Calculated properties

Calculations on cubic Ni<sub>2</sub>CuAl (space group Fm-3m) with LDA (remark: doubtful: it includes the strain energy of another functional's geometry) yield a heat of formation of -0.4 eV atom⁻¹. Measurements on Ni2CuAl (alloy, Pm-3m) find a formation enthalpy of -155.6 kJ/mol (high-temperature direct reaction calorimetry).
Calculations on tetragonal MgIn<sub>2</sub>SiN<sub>4</sub> (space group I-42m) with GGA-PBEsol yield a heat of formation of -0.6 eV atom⁻¹.
Calculations on rhombohedral TaZrMoP<sub>3</sub> (space group R3) with TM yield a heat of formation of -1.0 eV atom⁻¹.
Calculations on ZrTiN2 (space group R-3m) with GGA-PBEsol yield a heat of formation of -1.9 eV atom⁻¹.
With r²SCAN, we obtain for orthorhombic Ge<sub>2</sub>MgSe<sub>2</sub>Te (space group Immm) a heat of formation of -0.4 eV atom⁻¹.
Calculations on hexagonal Ta<sub>4</sub>SnC<sub>2</sub>As (space group P-6m2) with SCAN yield a heat of formation of -0.5 eV atom⁻¹.
With HSE06, we obtain for monoclinic La<sub>2</sub>YRh<sub>3</sub>C<sub>6</sub> (space group C2) a heat of formation of -0.5 eV atom⁻¹.
Calculations on monoclinic CdZnSSe (space group Pm) with AM05 (remark: doubtful: it includes the strain energy of another functional's geometry) yield a heat of formation of -0.6 eV atom⁻¹.
With LDA, we obtain for cubic Pt<sub>4</sub>Si<sub>3</sub>Ge<sub>5</sub> (space group P-43m) a heat of formation of -0.4 eV atom⁻¹.
Calculations on monoclinic Na<sub>2</sub>LiN<sub>9</sub> (space group C2/m) with GGA-PBEsol yield a heat of formation of -0.2 eV atom⁻¹.
Calculations on monoclinic lead hafnate (space group C2/m) with r2SCAN+rVV10 yield a heat of formation of -2.8 eV atom⁻¹.
Calculations on monoclinic CdZn<sub>2</sub>PBr<sub>3</sub> (space group Pm) with optPBE-vdW yield a heat of formation of -0.8 eV atom⁻¹.
Calculations on RbK2Br3 (space group No. 164) with SevenNet-l3i5+D3(BJ) (machine-learned potential) yield a heat of formation of -2.0 eV atom⁻¹.
With GGA-PBEsol, we obtain for monoclinic Rh<sub>8</sub>CoNi (space group P2/m) a heat of formation of 0.0 eV atom⁻¹.
With r²SCAN, we obtain for Ag4CuSi (space group P4/mmm) a heat of formation of 0.3 eV atom⁻¹.
With r²SCAN, we obtain for Cs2PdCuCl6 (space group I4/mmm) a heat of formation of -1.4 eV atom⁻¹.